Calculated properties

RaIrNiSe6 (P312), fixed RaIrPtSe6 cell by rMS-RPBEl -> average DOS within approximately ±0.2 eV of the Fermi level 0.447 states/eV per atom
sulfur mononitride (P21/c) by AK13 (remark: doubtful) -> hole effective mass mh* harmonically averaged over directions 2.574 mₑ
Hf2ZrTiN4 (C2/m), +1.5% (100) biaxial strain by r2SCAN meta-GGA -> computed bandgap 0.00 eV
TiWNi2Si2 (P21/m), under 5 GPa by r2SCAN meta-GGA -> lattice constant a 6.041 Å, unit-cell edge length b 3.597 Å, cell parameter along the c axis 6.882 Å, D_calc 9.003 g cm⁻³, average nearest-neighbour interatomic distance 2.351 Å, shortest W–neighbor distance in the first coordination shell 2.543 Å
VZrS4 (I-4) by PET-OMat-S (machine-learned potential) -> shear modulus (VRH average) 5.44 GPa, Young's modulus E in the Hill approximation 13.31 GPa, elastic stiffness c11 15.17 GPa, elastic stiffness c12 0.56 GPa, elastic stiffness c13 6.46 GPa, elastic stiffness c33 17.61 GPa
Mg2NiPdO6 (R3) by r2SCAN meta-GGA -> computed bandgap 1.43 eV
B2Al5As4Sb3 (R3m) by r2SCAN meta-GGA -> D_calc 4.278 g cm⁻³, average nearest-neighbour interatomic distance 2.395 Å, lattice constant a 3.990 Å, cell parameter along the c axis 69.37 Å, average nearest-neighbor distance at the 4-coordinate B site 2.371 Å
CrSbS2 (C2/m) by DFT (PBEsol) (remark: doubtful: it relaxed to a cell whose proportions differ from the given one's by over 8%) -> magnetic moment 0.00 Bohr magnetons per atom
MgY2Zn2Cd2 (P-1), P-1 order with 43% unlike pairs by PET-OMat-S (machine-learned potential) -> incompressibility 56 GPa
Al4Ru2CoCu (Amm2), on the lattice of Ti4Ru2CoCu by r2SCAN meta-GGA -> average DOS within approximately ±0.2 eV of the Fermi level 0.260 states/eV per atom, spin polarization ratio near the Fermi energy 7.98 %, largest local magnetic moment (spin contribution) 0.881 Bohr magnetons
Hf4MoGe3 (I4/mcm) by DFT (PBEsol) -> incompressibility 161 GPa
InGaMgO4 (R3m) by r2SCAN meta-GGA -> atomic volume 11.7 Å³/atom
Cd4MgHgSe4Te2 (Pmm2), at 6 GPa by r2SCAN+rVV10 -> computed bandgap 0.98 eV
NbTa4PtAl2 (Pm), on the lattice of NbMo4PtAl2 by rVV10 -> average DOS within approximately ±0.2 eV of the Fermi level 0.510 states/eV per atom
Y6WS12 (R-3), -1.6% biaxial strain in the (0001) plane by r2SCAN0 -> computed Eg (direct) 2.291 eV
ZrSSe (Pmn21) by rVV10 -> hole effective mass mh* harmonically averaged over directions 0.425 mₑ, shear modulus (VRH average) 18.41 GPa, Young's modulus E in the Hill approximation 47.06 GPa, isotropic Poisson ratio (VRH) 0.278
PbSnS2 (Amm2), fixed PbSnSe2 cell by HSE06@PBE -> computed Eg (direct) 1.500 eV
Ta2MoCo8Ni (P3m1) by DFT (PBEsol) -> atomic volume 11.6 Å³/atom
NaYO2 (R-3m) by PET-OMat-S (machine-learned potential) -> atomic volume 14.1 Å³/atom [experimental value: NaYO2 (C2/c): volume 13.62 Å³/atom (diffraction)]
antifluorite rubidium oxide (Fm-3m) by SevenNet-0 (machine-learned potential) -> atomic volume 26.9 Å³/atom [experimental value: volume 25.52 Å³/atom (diffraction)]
TaFe4Au (F-43m) by MACE-MPA-0 (machine-learned potential) -> incompressibility 192 GPa
Sn2SeSO10 (C2) by HSE06 hybrid DFT -> atomic volume 13.9 Å³/atom
C28H22O2S4 (P21/c) by rVV10 (remark: without LO-TO splitting) -> ω_max(Γ) 3158 cm^-1
NbGaF3 (Pm-3m) by SCAN -> computed bandgap 0.00 eV